Calculated properties

At the HSE06 level, CaHfN2 (space group R-3m) shows a theoretical energy gap of 1.46 eV.

At the r2SCAN level, Hf2TiO6 (space group Pbcn) shows a density ρ of 8.08 g/cc, a formation energy with respect to competing phases of 22 meV per atom and a cohesive energy of the solid of 7.45 eV/atom.

At the r2SCAN+rVV10 level, HgNi7C32O32 (space group R3) shows a formation enthalpy of -0.60 eV/atom.

At the r2SCAN level, LaMg4Al2 (space group Cmmm) shows a formation enthalpy of -0.21 eV/atom.

At the r2SCAN level, the (100) surface of Cu4O3 (space group I41/amd) shows an ionization energy of 5.47 eV.

According to HSE06, Mg7Ta16SbO48 (space group Fmmm) has a density ρ of 7.88 g/cc and a formation energy with respect to competing phases of 46 meV per atom.

At the HSE06+D3 level, MgCd3S4 (space group Pmn2_1) shows a net magnetic moment μ of 0.00 μ_B/atom.

At the HSE06 level, HfGeTe4 (space group Cmc2_1) shows a theoretical energy gap of 0.78 eV. Measurements on it find an optical gap of 0.6 eV (assuming an indirect gap, at room temperature, from a Tauc plot of absorption).

At the r2SCAN+rVV10 for the defects, against the other code's G0W0 band edges level, Al2Te3 (space group Cc) shows a p-type limit of EF − EV(G0W0) of 0.44 eV and an n-type pinning energy below the G0W0 conduction band minimum of 0.12 eV.

According to r2SCAN, Ba2GeO4 (space group Pna21) has a density ρ of 5.72 g/cc, a formation energy with respect to competing phases of -63 meV per atom and a cohesive energy of the solid of 5.48 eV/atom. As measured, Ba2GeO4 (orthorhombic, Pnma) has a density of 5.71 g/cm³.

At the r2SCAN level, a PtIrO4(110) slab (space group Cmmm) shows a work function Φ of 6.76 eV.

According to r2SCAN, LuIn2 (space group Cmmm) has a cell volume per atom of 24.1 Å³/atom.

At the r2SCAN+rVV10 level, Cs2Na2Bi (space group R-3m) shows a cell volume per atom of 57.3 Å³/atom.

According to the study of a defect (r2SCAN, against HSE06's band edges), copper at the beryllium position (Cu_Be) in BeZnSi2As4 (space group I-4) has a defect formation enthalpy at mid-gap EF under the growth conditions most favourable to the defect of -0.03 eV and a defect formation energy at mid-gap on the lowest-energy site under the most favorable growth conditions of -0.03 eV.

At the r2SCANh level, Al32Ge15SiS16 (space group P-4) shows a net magnetic moment μ of 0.00 μ_B/atom.

According to r2SCAN, a neutral magnesium vacancy (V_Mg) in Mg3Rh2Cd3 (space group R3m) has a ΔM_tot per vacancy of 0.00 μB.

At the r2SCAN level, La2NiGaSi2 (space group Imm2) shows a net magnetic moment μ of 0.00 μ_B/atom.

According to G0W0 with spin-orbit coupling, BiInSe3 (space group Ama2) has a theoretical energy gap of 1.60 eV. When BiInSe3 (alloy, R-3m) is measured, the band gap is 0.85 eV (film, optical).

At the r2SCAN level, CoCu3Ga6 (space group P3m1) shows a cell volume per atom of 14.3 Å³/atom.

At the r2SCAN level, SrFeSbO5 (space group Pbam) shows a G-modulus of 59 GPa and a Young modulus of 153 GPa.

At the r2SCAN+rVV10 level, Cd3Te2Se (space group Cc) shows a density ρ of 5.74 g/cc, a formation energy with respect to competing phases of 7 meV per atom and a cohesive energy of the solid of 2.53 eV/atom.

At the r2SCAN level, an AgPtSbS2(111) slab (space group Cmc2_1) shows a γ_surf of 0.58 J m⁻².

At the the study of adsorption in HSE06+D4 (starting from r2SCAN's structures) level, the (001) surface of Ca2V2O7 (space group P-1) (slab: large) shows an energy of adsorption of H2O from the D4-corrected HSE06 hybrid functional of -0.86 eV.

According to the study of a defect (r2SCAN, against HSE06's band edges, with one trapped carrier's self-interaction removed), lithium at the lead position (Li_Pb) in Pb3TiO5 (space group P2_1) has a defect formation enthalpy at mid-gap EF under the growth conditions most favourable to the defect of 0.43 eV.

According to r2SCAN+U, Na12Co4GeO4(CO3)4(PO4)3 (space group P1) has a K0 of 69 GPa.

According to the study of doping limits (r2SCAN, against HSE06's band edges), MgCd3Te4 (space group Amm2) has an n-type Fermi-level pinning position below the conduction band edge of -0.26 eV and a p-type Fermi level limit above Ev of -0.02 eV.

According to PBEsol, Ti8Si (space group C2/m) has a density ρ of 4.83 g/cc, a formation energy with respect to competing phases of 93 meV per atom and a DOS at EF of 0.73 per eV per atom.

At the the study of doping limits (r2SCAN+rVV10, against HSE06's band edges) level, Cu2BeGeTe4 (space group I-4) shows an n-type Fermi-level pinning position below the conduction band edge of 0.23 eV and a p-type Fermi level limit above Ev of -0.19 eV.

According to r2SCAN+rVV10, LiZnCl3 (space group Cmc2_1) has a formation enthalpy of -1.70 eV/atom.

At the r2SCAN level, Fe15Pt40Bi (space group P1) shows a K0 of 223 GPa.

According to HSE06, ZnBeO2 (space group I-42d) has a net magnetic moment μ of 0.00 μ_B/atom.

At the r2SCAN level, ErZr3Ir2 (space group Fd-3m) shows an area-averaged γ of the equilibrium crystal shape (ECS) of 1.56 J m⁻², a percentage area of the main crystallographic form in the equilibrium habit of 42.3 %, an equilibrium morphology flatness of 1, a particle elongation (Gibbs–Wulff construction) of 1, a sphericity of the Wulff shape of 0.97 and an E_form (5 nm NP) of -0.407 eV/atom.